Computed values

| Formula | Symmetry | System | Theory | Result |
|---|---|---|---|---|
| trigonal Tb₆N₅ | P-3m1, no. 164 | spin-unpolarized | r²SCAN | D_calc 9.28 g/cm^3; N(EF) 0.289 per eV per atom |
| monoclinic Sr₃LuHfO₅N | Cc, no. 9 | - | r²SCAN | enthalpy of formation -3.00 eV per atom |
| tetragonal Zr₂NbVSi₂ (112) | P-4m2, no. 115 | - | r²SCAN | surface formation energy 2.32 J/m² |
| Ta6Ga2Ge9As | C2 | - | r²SCAN | cell volume per atom 16.0 Å³ per atom |
| tetragonal Mn₃FeCo₄ (103) | P4/mmm, no. 123 | - | r²SCAN | surface formation energy 2.49 J/m² |
| hexagonal MgCo₃B₂ | P6/mmm, no. 191 | - | r²SCAN | bulk modulus K 217 GPa |
| cubic Sr₃Al₂Si₃O₁₂ | Ia-3d, no. 230 | - | PBEsol ΔSCF, scaled to measurement | estimated E_abs (Ce³⁺, lowest 4f→5d) 2.56 eV |
| orthorhombic HfZnSi (013) | Pnma, no. 62 | - | r²SCAN | surface formation energy 1.51 J/m² |